Computed values

PET-MAD-S 1.6 (machine-learned potential) predicts that BaAgSb (barium silver antimonide) (I4₁md) has a volume of 32.0 Å³ per atom. Experiment gives BaAgSb (P63/mmc) a volume of 30.99 Å³/atom (diffraction).
DFT-PBEsol gives intermetallic Ru₂Ir₃Zn (P4/mmm) a lattice parameter along the a axis of 2.699 Å and a lattice constant c of 11.28 Å.